First-principles data

crystal; symmetry; system; functional; remark; result; expt.
B19 MoRh; Pmma; -1.2% uniaxial strain along [010]; PET-OMAD-S (machine-learned potential); without LO-TO splitting; maximum zone-center phonon frequency (no LO-TO splitting) 214 1/cm; -
Sr2ZnCdC4N8; Amm2; -; DFT-HSE06; doubtful: it includes the strain energy of another functional's geometry; enthalpy of mixing ΔH_mix from the Cmcm end members SrZnC2N4 and SrCdC2N4 8.015 meV/atom; -
ZrHfNiSi3; Amm2; -; HSEsol; -; computed energy gap 0.0 eV; -
MgZn5S4Se2; P3m1; +2% biaxial strain in the (0001) plane, other dimensions held; DFT-r2SCAN; -; "energy difference ΔE with respect to the unstrained lattice 8.300 meV/atom; mean in-plane stress σ∥ (positive = tensile) 3.012 GPa"; -
Hg3ZnSe4; I-42m; -; DFT-HSE06; -; volume 28 A^3/atom; -
LiTlO; R-3m; -; vdW-DF3-opt1; -; "Hill shear modulus 21.51 GPa; aggregate Young's modulus Y (VRH) 53.70 GPa; stiffness matrix element C11 86.06 GPa; stiffness matrix element C12 31.57 GPa; stiffness matrix element C13 14.89 GPa"; -
α-tungsten diphosphide; -; +1.5% uniaxial strain along [100]; PET-MAD-S 1.6 (machine-learned potential); without LO-TO splitting; maximum zone-center phonon frequency (no LO-TO splitting) 420 1/cm; unstrained WP2 (C2/m): highest zone-centre phonon 508 cm⁻¹ (single crystal, Raman scattering)
Mg2NiCu3; R-3m; -; DFT-r2SCAN; -; "ρ_calc 6.017 g/cc; average nearest-neighbor distance ⟨dNN⟩ 2.570 angstrom; lattice constant a 4.852 angstrom; c 12.10 angstrom; average Ni-site bond length (12 nearest neighbors) 2.649 angstrom"; -
ordered Mg0.5Zn0.5O; P-6m2; +2% biaxial strain in the (10-10) plane; PBEsol on HSE06 bands + SOC; -; "orientation-averaged electron mobility at 300 K 161.6 cm² V⁻¹ s⁻¹; average in-plane electron mobility at 300 K (strain plane) 159.3 cm² V⁻¹ s⁻¹; electron drift mobility at 300 K, perpendicular to the strain plane 166.1 cm² V⁻¹ s⁻¹"; -
Cs2AgF5; P4/mmm; -; DFT (LDA); -; volume 20 A^3/atom; -
A15 wolfram; -; -1.2% biaxial strain in the (110) plane; GFN1-xTB (tight binding); -; volume 18 A^3/atom; unstrained W (Pm-3n): volume 16.42 Å³/atom (diffraction)
NbRuIrMo; Pmmm; on the lattice of NbRuIrCo; DFT-r2SCAN; -; "DOS near EF (about ±0.2 eV) 0.879 states/eV per atom; Fermi-surface average of vF 6.093 10⁵ m/s; Drude plasma energy ħω_p averaged over directions 8.877 eV; direction-averaged resistivity scaling figure of merit (ρ0λ) 4.529 10⁻¹⁶ Ω m²"; -
NbVAl6; P4/mmm; -; r²SCAN-L; -; DOS near EF (about ±0.2 eV) 0.187 states/eV per atom; -
NbMoRuPt; Ama2; -; SevenNet-0 (machine-learned potential); doubtful: the cell is unstable against strain in DFT; bulk modulus B 249 GPa; -
sodium hexafluorotantalate; Fm-3m; -; N12-SX; -; computed lowest direct band-gap energy E_dir 8.821 eV; -
Zr6Cr3Ir2Au; Cmmm; -; DFT-HSE06; -; computed energy gap 0.0 eV; -
KNaSe6At2; R3; -; DFT-PBEsol; -; formation enthalpy -0.3 eV/atom; -
AgTeF6; Fm-3m; +2.4% biaxial strain in the (111) plane; DFT-r2SCAN; -; "DOS near EF (about ±0.2 eV) 0.181 states/eV per atom; energy difference ΔE with respect to the unstrained lattice 1.252 meV/atom; mean in-plane stress σ∥ (positive = tensile) 0.430 GPa"; -
GeS2; I-42d; +2.4% uniaxial strain along [110], other dimensions held; DFT-r2SCAN; -; lowest optical phonon frequency at Γ (imaginary shown as negative) 95.97 1/cm; -
CuAlTe2; Pm; at 1 GPa; PBEsol+D3(BJ); -; computed lowest direct band-gap energy E_dir 0.645 eV; CuAlTe2 (chalcopyrite, I-42d) at ambient pressure: band gap 2.06 eV (300 K)
zinc telluride; F-43m; +2.25% shear strain between [001] and [110]; DFT-r2SCAN; -; computed lowest direct band-gap energy E_dir 1.711 eV; unstrained ZnTe (zinc blende, F-43m): band gap 2.25 eV
Be2Mg2Se3Te; R3m; -; DFT-r2SCAN; -; formation enthalpy -0.9 eV/atom; -
Al5N3P2; R-3m; -; DFT-r2SCAN; -; DOS near EF (about ±0.2 eV) 0.162 states/eV per atom; -
Ti2Rh4SiGe; Cmmm; -; DFT (LDA); -; computed energy gap 0.0 eV; -